When ZrSiC2 (space group No. 8) is calculated with DFT (r2SCAN), the cell volume per atom is 12.4 A^3/atom.

We ran rMS-RPBEl on MgTiNi4 (space group No. 216) and found that its cell volume per atom is 12.5 A^3/atom.

In the lab, ScS (Fm-3m) shows a volume of 17.23 Å³/atom (diffraction). When rocksalt scandium monosulfide (space group No. 225) is calculated with M06-SX, the cell volume per atom is 17.6 A^3/atom.

We ran hybrid DFT (HSE06) on Mo2Pb3Sb (space group Fmm2) and found that its cell volume per atom is 21.7 A^3/atom.

Measurements on unstrained Fe3Pt (Pm-3m) find a volume of 12.97 Å³/atom (diffraction). When L12 Fe3Pt (-1.5% biaxial strain in the (111) plane) is calculated with DFT-PBEsol, the cell volume per atom is 12.1 A^3/atom.

When ZnZr3N4 (space group No. 139) is calculated with hybrid DFT (HSE06), the cell volume per atom is 11.6 A^3/atom.

We ran DFT-PBEsol on MnCo5Pd2 (space group No. 139) and found that its cell volume per atom is 11.9 A^3/atom.

When PdCuSn2 (space group No. 225) is calculated with DFT-PBEsol, the cell volume per atom is 18.2 A^3/atom.

When KRbAsOF5 (space group No. 44) is calculated with AM05, the cell volume per atom is 17.5 A^3/atom.

In the lab, unstrained Sn (Fd-3m) shows a volume of 34.19 Å³/atom (diffraction). When alpha-tin (+4.5% biaxial strain in the (001) plane) is calculated with PBEsol+D3(BJ), the cell volume per atom is 34.9 A^3/atom.

When SrSnS3 (space group No. 12) is calculated with HSEsol, the cell volume per atom is 23.7 A^3/atom.

We ran hybrid DFT (HSE06) on ordered Hf0.5Zr1.5Pd (space group No. 99) and found that its cell volume per atom is 19.8 A^3/atom.

When BaGaAlSe4 (space group No. 125) is calculated with rMS-RPBEl, the cell volume per atom is 30.7 A^3/atom.

When MgAgAs-type TiPtGe (-1.5% biaxial strain in the (110) plane) is calculated with mBEEF, the cell volume per atom is 16.9 A^3/atom.

We ran DFT-PBEsol on Cu4PtAl5 (space group No. 123) and found that its cell volume per atom is 13.2 A^3/atom.

When BaTa2O6 (space group Pbam) is calculated with DFT (r2SCAN), the cell volume per atom is 13.9 A^3/atom.